{"formula": "CdCl2-type CoCl2", "sg": "R-3m", "xc": "DFT (r2SCAN)", "net magnetic moment μ [Bohr magnetons per atom]": 1.00}
{"formula": "InAlN₂", "sg": "P3m1", "xc": "optB88-vdW", "modulus of rigidity (Hill average) [GPa]": 75.30, "VRH Young's modulus [GPa]": 193.5, "elastic tensor component C11 [GPa]": 249.3, "elastic tensor component C12 [GPa]": 98.08, "elastic tensor component C13 [GPa]": 83.68}
{"formula": "ZnSiN₂", "sg": "R3m", "xc": "MS2", "mh* (harmonic average over directions) [m_e]": 0.598}
{"formula": "CaPdCoP₂", "sg": "I4̄m2", "xc": "optB86b-vdW", "net magnetic moment μ [Bohr magnetons per atom]": 0.00}
{"formula": "CuAu-ordered GaAlN2", "sg": "P-4m2", "case": "+3% biaxial strain in the (110) plane", "xc": "TASK", "theoretical smallest direct gap [eV]": 3.788}
{"formula": "M'-type DyTaO₄", "xc": "r²SCANh", "remark": "not the ground state", "theoretical electronic band gap [eV]": 3.97}
{"formula": "Sr₂HfPbO₆", "sg": "Pmm2", "xc": "DFT-PBEsol", "ΔHf [eV per atom]": -2.57}
{"formula": "NaNbO₃", "sg": "Amm2", "case": "-1% [010] uniaxial strain", "xc": "DFT-PBE", "remark": "doubtful", "mh* (harmonic average over directions) [m_e]": 1.614}
{"formula": "wurtzite AlAs", "sg": "P6₃mc", "case": "-0.75% [11̄00] uniaxial strain", "experiment": "unstrained AlAs (zinc blende, F-43m): band gap 2.1 eV (photoresponse of surface barrier contact)", "xc": "DFT-PBE", "theoretical electronic band gap [eV]": 1.65}
{"formula": "Ga₃Al₃PAs₅", "sg": "P3m1", "xc": "DFT (LDA)", "min. optical phonon freq. at Γ (imag. as negative) [cm⁻¹]": 41.07}
{"formula": "BiSb₃S₆", "sg": "Cm", "xc": "r²SCAN+rVV10", "theoretical electronic band gap [eV]": 0.46}
{"formula": "Cd₂SSe", "sg": "P4̄m2", "xc": "HSE03", "theoretical electronic band gap [eV]": 1.61}
{"formula": "SnSi₃O₈", "sg": "P3", "xc": "rigid-ion Morse (force field)", "remark": "without LO-TO splitting", "highest phonon wavenumber at q = 0 (without LO–TO splitting) [cm⁻¹]": 1082}
{"formula": "PdPt₂Ni₉", "sg": "P4/mmm", "xc": "EAM (force field)", "elastic tensor component C44 [GPa]": 100.6}
{"formula": "TiMo2SnS8", "sg": "C2/m", "case": "+1.5% uniaxial strain along [100]", "xc": "DFT-PBEsol", "volume per atom [Å³ per atom]": 19.7}
{"formula": "K₃LiCr₂O₈", "sg": "P3̄m1", "xc": "DFT-PBE", "volumetric mass density [g/cm³]": 2.715, "nearest-neighbor distance averaged over all atoms [Å]": 1.934, "a-axis lattice constant [Å]": 5.786, "c lattice constant [Å]": 7.516, "mean bond length between the Li site and its 6 nearest neighbours [Å]": 2.248}